DFT results

Compound	Space group	Case	Method	Heat of formation [eV per atom]	experiment
strontium carbonate (SrCO3)	R3m, rhombohedral	-	r2SCAN+rVV10	-2.48	SrCO3 (Pnma): formation enthalpy = -279.2 kcal/mol, or -2.421 eV/atom (crystalline)
strontium monoxide (SrO)	P63/mmc, hexagonal	-	DFT-r2SCAN	-2.88	SrO (Fm-3m): formation enthalpy = -589 kJ/mol, or -3.05 eV/atom
NaBO2	R-3c	-	DFT-r2SCAN	-2.34	NaBO2 (trigonal, R-3c): formation enthalpy = -2.53 eV/atom (298 K)
Ag2GeS3	Cmc21, orthorhombic	-	DFT-r2SCAN	-0.30	formation enthalpy = -198 kJ/mol, or -0.342 eV/atom (298 K, EMF)
potassium bromide (KBr)	P63/mmc, hexagonal	no spin	DFT-r2SCAN	-1.92	KBr (Fm-3m): formation enthalpy = -392.1 kJ/mol (298 K, thermochemical tables)
hexagonal barium zirconium selenide	P63/mmc, hexagonal	-	DFT-r2SCAN	-1.88	-
LaNi4Si	P-6m2, hexagonal	-	DFT-r2SCAN	-0.44	-
CuSb3Zr2	P-4m2, tetragonal	-	r2SCAN+rVV10	-0.55	-
LuAu4	I4/m	no spin	r2SCAN+rVV10	-0.62	-
Br4Ca3F4Sr	P4mm, tetragonal	-	vdW-DF3-opt2	-3.15	-
Al4GaNi2Sc	I4/mmm, tetragonal	-	DFT-r2SCAN	-0.59	-
B2Ir2Lu	I4/mmm, tetragonal	-	DFT-r2SCAN	-0.76	-
NiPY	I41md, tetragonal	-	DFT-r2SCAN	-1.33	-
discandium trisulfide (Sc2S3)	Fddd, orthorhombic	-	DFT-HSE06	-2.15	formation enthalpy = -1171.5 kJ/mol (298 K)
BeC2N3	C2/m, monoclinic	-	r2SCAN+rVV10	0.21	-
CuNaTe	P-6m2, hexagonal	-	r2SCAN+rVV10	-0.54	-